We ran r2SCAN on tetragonal PTO (8 GPa) and found that its mh* (harmonic average over directions) is 0.453 m₀. When SrV4O10 (P-1) is calculated with PBE+U, the formation energy per atom is -2.60 eV per atom. We ran PBEsol on spinel cadmium thioaluminate and found that its atomic volume is 19.3 A^3/atom. Experimentally, CdAl2S4 (I-4) has a volume of 22.82 Å³/atom (diffraction). We ran PBE on a 2D sheet of FePS3 (iron phosphorus trisulfide) and found that its net spin moment is 0.80 μ_B/atom.